Simulation summary

monoclinic Cd2Hg3S3Te3Zn (Cm) (-1% biaxial strain in the (001) plane) was studied in LDA, where its strain energy equals 1.670 meV/atom and its avg. in-plane stress (+ = tension) equals -0.969 GPa. trigonal Al6NP5 (P31m) (+2.4% biaxial strain in the (0001) plane) was studied in HSE06@PBE, where its theoretical lowest direct band-gap energy E_dir equals 2.280 eV. L10 NiFe (P4/mmm) (+2% uniaxial strain along [001]) was studied in MACE-MPA-0 (machine-learned potential), where its lowest optical phonon frequency at Γ (imaginary shown as negative) equals 160.9 1/cm. Cs2Ge2Br3I3 (Cm) was studied in GLLB-SC, where its directional harmonic mean hole mass ⟨1/m_h*⟩⁻¹ equals 0.072 mₑ. As measured, AlLaO3 (amorphous) has a band gap of 5.6 eV. Within r²SCAN+rVV10, cubic perovskite AlLaO3 is found to have a theoretical band gap E_g of 4.0 eV. Within GGA-PBEsol, trigonal Al5InSb6 (P31m) is found to have a directional harmonic mean hole mass ⟨1/m_h*⟩⁻¹ of 0.180 mₑ. famatinite-type AsCu3Se4 (+2% biaxial strain in the (001) plane, other dimensions held) was studied in LDA, where its density of states N(E) averaged over approximately E_F ± 0.2 eV equals 0.357 states/eV per atom, its strain energy equals 8.129 meV/atom and its avg. in-plane stress (+ = tension) equals 3.124 GPa. delta-MoN (P63mc) (+0.8% biaxial strain in the (0001) plane) was studied in PET-OMat-S (machine-learned potential), where its strain energy equals 2.055 meV/atom and its avg. in-plane stress (+ = tension) equals 4.082 GPa. Within GGA-PBEsol, rhombohedral IrRu (R-3m) (+3.6% shear strain between [0001] and [1-100]) is found to have a theoretical band gap E_g of 0.0 eV. SnGe (P63mc) was studied in GGA-PBEsol, where its volume per atom equals 28 A^3/atom. Within HSE06, a sheet of PtZrTiS6 (+1.5% biaxial strain in its plane) is found to have a theoretical lowest direct band-gap energy E_dir of 2.085 eV. Within PET-OMat-S (machine-learned potential), monoclinic In3NP2 (Pm) (-2.4% biaxial strain in the (001) plane) is found to have a volume per atom of 22 A^3/atom. Within GGA-PBE, tetragonal AuZr2 (I4/mmm) is found to have a lowest optical phonon frequency at Γ (imaginary shown as negative) of 93.83 1/cm. orthorhombic ordered CoP0.5As0.5 (Pmc2_1) (-2.4% biaxial strain in the (001) plane) was studied in GGA-PBEsol, where its longest As–neighbour distance in the first coordination sphere equals 2.370 Å and its lattice strain perpendicular to the (001) planes equals 2.239 %. Within SevenNet-l3i5+D3(BJ) (machine-learned potential), trigonal Gd2O2Se (P-3m1) (-0.75% uniaxial strain along [0001]) is found to have a strain energy of 0.412 meV/atom and an applied uniaxial stress (σ > 0 for tension) of -0.985 GPa. Within rev-vdW-DF2, Si7C6Ge (R3m) is found to have a volume per atom of 12 A^3/atom. When Cr2As (P4/nmm) is measured, a = 3.62, c = 6.346 Å (Cu2Sb type, X-ray diffraction) and the density is 7.04 g/cm³ (tetragonal, 298 K). Cr2As (P4/nmm) was studied in LDA, where its unit-cell edge length a equals 3.458 Å, its length of lattice vector c equals 6.191 Å, its ρ_calc equals 8.026 g/cm³, its average nearest-neighbour interatomic distance equals 2.405 Å, its min. Cr–1NN distance equals 2.385 Å and its longest Cr–neighbour distance in the first coordination sphere equals 2.664 Å. Within GGA-PBEsol, orthorhombic NiPdSn2 (Pmc2_1) (-3% uniaxial strain along [010]) is found to have a longest Sn–neighbour distance in the first coordination sphere of 2.858 Å and an average lateral strain of 1.123 %. NiPdAl2 (P21/m) was studied in SevenNet-0 (machine-learned potential), where its E_form equals -0.8 eV per atom. trigonal In4SSeTe2 (P3m1) was studied in PBEsol+D3, where its E_form equals -0.4 eV per atom. trigonal Pt2S6Sn (P-31m) (+1% biaxial strain in the (0001) plane) was studied in rev-vdW-DF2, where its directional harmonic mean hole mass ⟨1/m_h*⟩⁻¹ equals 0.634 mₑ, its strain energy equals 2.318 meV/atom and its avg. in-plane stress (+ = tension) equals 1.749 GPa. monoclinic AgAu2Co (C2/m) was studied in EAM (force field), where its lowest optical phonon frequency at Γ (imaginary shown as negative) equals 76.06 1/cm. Experiment gives Au (Fm-3m) a volume of 16.88 Å³/atom (293 K, diffraction). Within GGA-PBE, Au (Im-3m) is found to have a volume per atom of 18 A^3/atom. trigonal AlIn2N3 (P-3m1) was studied in LDA, where its theoretical lowest direct band-gap energy E_dir equals 0.962 eV.